compound & space group & case & method & calculated smallest direct gap [eV] & experimental value \\
\hline
trigonal CdTiTeO6 & #149 & in the MgTiTeO6 lattice & DFT-PBEsol & 2.444 & - \\
cubic trilithium antimonide & - & +3% (001) biaxial strain, out-of-plane dimension fixed & PBE0 & 3.234 & Li3Sb (Fm-3m): smallest direct gap = 3.1 eV (film, optical) \\